First-principles data

* MgTl<sub>2</sub>SnS<sub>4</sub> (I-42m), substitutional Sb on the Sn site (Sb<sub>Sn</sub>), site fraction 1/4: GW (G0W0@HSE06) calculated widest band gap in the vicinity of the Fermi level 0.820 eV, calculated highest occupied to lowest unoccupied eigenvalue gap 0.757 eV
* tetragonal perovskite potassium niobium oxide: DD-RSH-CAM calculated widest band gap in the vicinity of the Fermi level 3.851 eV, calculated highest occupied to lowest unoccupied eigenvalue gap 3.851 eV
* Cs<sub>4</sub>LiNi<sub>5</sub>S<sub>8</sub> (P1), middle dopant pair: hybrid DFT (HSE06) (remark: doubtful) calculated widest band gap in the vicinity of the Fermi level 1.375 eV
* LaLuO<sub>3</sub> (lanthanum lutetium oxide) (Pnma), substitutional Hf on the La site (Hf<sub>La</sub>), site fraction 1/8: hybrid DFT (HSE06) calculated widest band gap in the vicinity of the Fermi level 4.862 eV, calculated highest occupied to lowest unoccupied eigenvalue gap 0.674 eV, net spin magnetisation per cell 1 Bohr magnetons, largest single-site spin moment (m<sub>max</sub>) 0.187 Bohr magnetons [experiment: LaLuO3 (Pnma): optical gap = 5.6 eV (at an unstated temperature, on a single crystal)]